{"formula": "TiVFe2", "sg": "P4/mmm", "case": "+2% biaxial strain in the (001) plane", "xc": "LDA", "net moment [μB/atom]": 0.13}
{"formula": "MgTi2O4", "sg": "Fd-3m", "xc": "PBEsol", "density of states within about 0.4 eV of the Fermi level [states/eV per atom]": 0.563, "spin polarisation near the Fermi level [%]": 6.23, "shear modulus (Hill average) [GPa]": 57.16, "Young's modulus (Hill average) [GPa]": 155.4, "elastic constant C11 [GPa]": 241.3, "elastic constant C12 [GPa]": 155.5}
{"formula": "orthorhombic MgSiN2", "sg": "Pna21", "measured": "MgSiN2 (Pna21): smallest direct gap 6.35 eV (film, optical transmittance)", "xc": "PBEsol", "calculated smallest direct gap [eV]": 4.464}
{"formula": "NaLiTe2", "sg": "P63/mmc", "case": "at 1.5 GPa", "xc": "SevenNet-0+D3(BJ) (machine-learned potential)", "remark": "doubtful: it relaxed to a cell whose proportions differ from the given one's by over 8%", "volume [Å³/atom]": 25.5}
{"formula": "rock-salt InAs", "sg": "Fm-3m", "xc": "PW91", "density of states within about 0.2 eV of the Fermi level [states/eV per atom]": 0.566, "mean Fermi velocity [10⁵ m/s]": 8.333}
{"formula": "ScGaAl2O6", "sg": "P-3m1", "xc": "r²SCAN", "hole mass (harmonic mean over directions) [m_e]": 0.899}
{"formula": "YSc2N3", "sg": "P-3m1", "xc": "r²SCAN", "bulk modulus [GPa]": 195}
{"formula": "InAl3N4", "sg": "P3m1", "xc": "PBE", "remark": "without LO-TO splitting", "top optical phonon [cm-1]": 793}
{"formula": "CrV3O6", "sg": "R3", "xc": "PBE", "density [g/cm³]": 4.989, "mean distance to the nearest neighbour [Å]": 1.984, "lattice constant a [Å]": 4.996, "mean distance from the V site to its first shell of neighbours [Å]": 2.018}
{"formula": "CrNiAs", "sg": "P-62m", "measured": "net moment 0.37 μB/atom (at 4.2 K, from magnetisation, by an Arrott plot, on a polycrystal)", "xc": "PBE", "net moment [μB/atom]": 1.00}
{"formula": "LiVF4", "sg": "I41md", "xc": "r²SCAN", "largest spin moment on one atom [μB]": 1.855}
{"formula": "LiAsSe2", "sg": "R-3m", "xc": "PBE", "remark": "without LO-TO splitting", "top optical phonon [cm-1]": 268}